First-principles data

* ilmenite-type MnSnO3 (R-3): MS2 net spin moment 0.00 μ_B/atom
* trigonal YScFe₂O₆ (P-3m1): DFT-PBE net spin moment 0.85 μ_B/atom
* antifluorite Li₂Te (Fm-3m): DFT-PBEsol conduction-band effective mass 0.34 m_e
* tetragonal PbCaTi₂O₆ (P4/mmm): DFT-r2SCAN computed band gap E_g 2.43 eV
* monoclinic PtNi₃Ge₄ (Pm), +2.25% biaxial strain in the (100) plane: DFT-PBEsol a-axis length 5.271 angstrom, cell parameter along the b axis 3.588 angstrom, lattice constant c 5.999 angstrom, calculated density 9.684 g/cc, average nearest-neighbor distance ⟨d_NN⟩ 2.372 angstrom, minimum first-shell distance around Ni 2.310 angstrom
* rock-salt TaC (Fm-3m): DFT (LDA) (remark: without LO-TO splitting) top zone-centre optical mode 575 cm^-1
* AgInTe2 (I-42d): DFT-PBE (remark: without LO-TO splitting) top zone-centre optical mode 154 cm^-1 [lab value: highest zone-centre phonon = 168 cm⁻¹ (far-infrared reflectivity)]
* CsO (Immm), +2% biaxial strain in the (100) plane, other dimensions held: DFT-PBEsol (remark: without LO-TO splitting) top zone-centre optical mode 828 cm^-1 [lab value: unstrained CsO (Immm): highest zone-centre phonon = 742.5 cm⁻¹ (powder, Raman)]
* monoclinic ordered Sn₀.₅Ge₀.₅ (P2/c): DFT-PBEsol near-Fermi-level density of states (DOS, window half-width ≈ 0.2 eV) 0.463 states/eV per atom
* tetragonal SrAgSeBr (P4/nmm): DFT-PBE (remark: without LO-TO splitting) top zone-centre optical mode 164 cm^-1
* trigonal TaNb₄CN₄ (P3m1), +4.5% shear strain between [11-20] and [0001]: DFT-PBE average nearest-neighbor distance ⟨d_NN⟩ 2.189 angstrom, minimum first-shell distance around Ta 2.181 angstrom, distance from tantalum to the furthest atom in its first coordination sphere 2.280 angstrom
* cubic perovskite LaAlO₃, +3% biaxial strain in the (111) plane: PBE+D3(BJ) (remark: doubtful) hole effective mass (harmonic mean over directions) 0.947 m_e